Calculated properties

| Formula | Symmetry | System | Theory | Remark | Result | observed |
|---|---|---|---|---|---|---|
| AgGa2BiSe2 | I-4m2 | - | PBEsol+D3 | - | calculated bandgap energy 0.00 eV | - |
| HfTaCoNi | Amm2 | - | PBEsol | - | frequency of the lowest Γ-point optical mode (negative values denote imaginary frequencies) 100.7 cm-1 | - |
| Ba2Bi2O2S3 | C2/m | - | r2SCAN | - | calculated minimum direct band gap 2.011 eV | - |
| Li2GaBSe4 | I-4 | on the lattice of Li2GaBS4 | r2SCAN | - | static k value 7.5 | - |
| Co2As2O7 | C2/m | at 15 GPa | r2SCAN | without LO-TO splitting | maximum zone-center phonon frequency (no LO-TO splitting) 1066 cm-1 | - |
| Pd2Si | P-62m | - | r2SCAN | - | average DOS within approximately ±0.2 eV of the Fermi level 0.203 states/eV per atom | - |
| MnC2N2S2 | P-1 | - | HSE06 | - | calculated bandgap energy 3.51 eV | MnC2N2S2 (C2/m): band gap = 4.2 eV (powder, diffuse reflectance) |
| Ba2Sr2CuPdO4Se2 | I-4m2 | - | r2SCAN | - | average DOS within approximately ±0.4 eV of the Fermi level 0.409 states/eV per atom; maximum phonon frequency at Γ (simulation cell) 528.8 cm-1 | - |
| GeSiCSn | Cc | - | r2SCAN | without LO-TO splitting | maximum zone-center phonon frequency (no LO-TO splitting) 728 cm-1 | - |
| LiCa2AgBr6 | R3 | - | r2SCAN+D4 | - | static k value 8.3 | - |
| Ba2MgCaSe4 | P2/m | - | r2SCAN | - | static k value 17.3 | - |
| MoAl2 | P4/mmm | - | r2SCAN+SOC | - | average DOS within approximately ±0.2 eV of the Fermi level 0.454 states/eV per atom; average Fermi velocity 4.392 10⁵ m/s | - |
| LaLuCu2O2Se2 | P4mm | -2.4% uniaxial strain along [100], other dimensions held | r2SCAN+D4 | - | E_strained − E_unstrained 5.764 meV/atom; σ (uniaxial, tension positive) -4.678 GPa | - |
| Li8SF6 | R-3 | - | PBEsol | - | isotropic shear modulus μ (Hill approximation) 22.21 GPa; VRH-averaged elastic modulus E 57.47 GPa; C11 91.86 GPa; C12 40.70 GPa; C13 24.43 GPa | - |
| Sc2TeSe3 | Cm | - | PBEsol | - | average DOS within approximately ±0.4 eV of the Fermi level 0.316 states/eV per atom; maximum phonon frequency at Γ (simulation cell) 263.6 cm-1; energy of mixing ΔE_mix (reference states: ScTe2 and ScSe2, both in space group Immm) -6.925 meV/atom | - |
| TaAu | P4/nmm | +1.2% uniaxial strain along [100] | SCAN | - | average DOS within approximately ±0.2 eV of the Fermi level 0.713 states/eV per atom; average Fermi velocity 5.491 10⁵ m/s | - |